First-principles data

Formula, Space group, Method, Mean atomic volume [Å^3/atom], measured
MnFe2O4, Cm, r2SCAN+U, 11.0, MnFe2O4 (Fd-3m): volume = 10.96 Å³/atom (diffraction)